Compound	Symmetry	System	Functional	Remark	Result	lab value
TiSiC2	P-4m2	-3% biaxial strain in the (110) plane	DFT-PBEsol	-	transverse speed of sound in a polycrystal 4.254 km/s; elastic Debye temperature 635.6 K	-
trigonal YAlN2	No. 156	+2% biaxial strain in the (0001) plane	DFT-PBEsol	-	elastic constant C33 171.0 GPa; elastic constant C44 48.90 GPa; energy relative to the unstrained cell 5.448 meV/atom; mean in-plane stress, positive in tension 3.035 GPa; Poisson's ratio (Hill average) 0.348; longitudinal speed of sound in a polycrystal 6.720 km/s	-
hexagonal TaVN2	No. 187	-	DFT-r2SCAN	-	density of states within about 0.2 eV of the Fermi level 0.064 states/eV per atom	-
tetragonal ordered HgTe0.5S0.5	No. 115	-	Stillinger-Weber (force field)	-	energy of mixing from HgTe and HgS in the F-43m structure 22.96 meV/atom	-
rhombohedral ordered ZnS0.5Te0.5	No. 160	+2.25% biaxial strain in the (0001) plane	HSE06@PBE	-	calculated band gap 1.15 eV	unstrained ZnS0.5Te0.5 (alloy): band gap 2.36 eV
hcp Ti	-	-1.6% biaxial strain in the (0001) plane	DFT-r2SCAN	-	lowest optical phonon at the zone centre (negative if imaginary) 141.7 cm⁻¹; resistivity from phonons at 300 K (in the basal plane) 43.82 μΩ cm; resistivity from phonons at 300 K (along c) 40.65 μΩ cm; electron-phonon coupling constant λ 0.499; electrons' mean free path at 300 K 3.195 nm	unstrained Ti (P63/mmc): resistivity 48 μΩ cm (single crystal, along c, 273 K), electron–phonon coupling constant 0.38 (empirical, from tunnelling, Tc and specific heat); unstrained Ti (α, hexagonal close-packed, P63/mmc): resistivity 45.35 μΩ cm (single crystal, in the basal plane, 298 K)
zinc-blende BP	F-43m	at 6 GPa	GLLB-SC	-	calculated band gap 1.75 eV	BP (F-43m) at ambient pressure: band gap 2.1 eV (indirect)
hexagonal La2O2S	P-3m1	+4.5% biaxial strain in the (0001) plane	DFT-r2SCAN	-	mean electron mass 1.00 electron masses	-
zinc-blende AlP	F-43m	at 1.5 GPa	GW (G₀W₀@PBE)	-	calculated smallest direct gap 4.354 eV	AlP (F-43m) at ambient pressure: smallest direct gap 3.62 eV
trigonal MgBe2N2	No. 164	+1% uniaxial strain along [0001]	TPSS	-	volume 7.8 Å³ per atom	unstrained MgBe2N2 (P-3m1): volume 7.70 Å³/atom (diffraction)
tetragonal TaRuN	No. 129	-	DFT-PBEsol	-	volume 11.8 Å³ per atom	-
rhombohedral LuBSe3	No. 167	-	DFT (LDA)	doubtful	mean electron mass 0.51 electron masses	-
WC-type MoP	-	-	DFT-r2SCAN	-	density of states within about 0.2 eV of the Fermi level 0.373 states/eV per atom; mean Fermi velocity 6.400 10⁵ m/s; Drude plasma energy (mean over directions) 5.492 eV; Drude plasma energy (in the basal plane) 5.174 eV; Drude plasma energy (along c) 6.077 eV; resistivity times mean free path, ρλ (mean over directions) 11.42 10⁻¹⁶ Ω m²	-
Al2ScInN4	P4mm	-	DFT-PBEsol	doubtful	static permittivity 347.3	-
tetragonal CaPd2P2	No. 139	-	PET-OMAD-S (machine-learned potential)	-	volume 16.3 Å³ per atom	-
cubic Laves phase LuAl2	Fd-3m	-	DFT-PBEsol	-	calculated band gap 0.00 eV	band gap 0 eV (C15 (Cu2Mg type), a metal, no gap)
TaN	P-62m	+3% shear strain between [11-20] and [1-100]	PET-OMat-S (machine-learned potential)	-	energy relative to the unstrained cell 5.232 meV/atom; shear stress 4.645 GPa	-
trigonal TaWMoN3	No. 156	-	DFT-PBEsol	-	elastic constant C33 741.5 GPa; elastic constant C44 133.9 GPa; Drude plasma energy (mean over directions) 5.582 eV; Drude plasma energy (in the basal plane) 5.839 eV; Drude plasma energy (along c) 5.029 eV; resistivity times mean free path, ρλ (mean over directions) 8.328 10⁻¹⁶ Ω m²	-
hexagonal VGa2	No. 191	-	DFT-r2SCAN	-	resistivity times mean free path, ρλ (in the basal plane) 16.59 10⁻¹⁶ Ω m²; resistivity times mean free path, ρλ (along c) 9.445 10⁻¹⁶ Ω m²	-
trigonal ordered Ga0.5Al0.5As	No. 156	-	PET-OMAD-S (machine-learned potential)	-	mean lattice thermal conductivity at 300 K 30.06 W/(m K); lattice thermal conductivity across the c axis at 300 K 32.45 W/(m K); lattice thermal conductivity along the c axis at 300 K 25.28 W/(m K); mean lattice thermal conductivity at 300 K with a single isotope of each element 30.45 W/(m K)	Ga0.5Al0.5As (alloy, F-43m): thermal conductivity 11 W/(m K) (alloy)
3C-SiC	F-43m	+1.5% uniaxial strain along [111]	GW (G₀W₀@PBE)	-	calculated smallest direct gap 5.495 eV	unstrained SiC (cubic, F-43m): smallest direct gap 6.0 eV (300 K)
cubic BAs	-	at 4 GPa	PBEsol on HSE06 bands + SOC	-	electron mobility at 300 K (mean over directions) 1404 cm²/(V s); hole mobility at 300 K (mean over directions) 2107 cm²/(V s)	-
tetragonal GeO2	-	-	CHGNet 0.3.0 (machine-learned potential)	-	lowest optical phonon at the zone centre (negative if imaginary) 148.0 cm⁻¹	-
calcite-type ScBO3	No. 167	on the lattice of InBO3	PBE0	-	calculated smallest direct gap 6.853 eV	-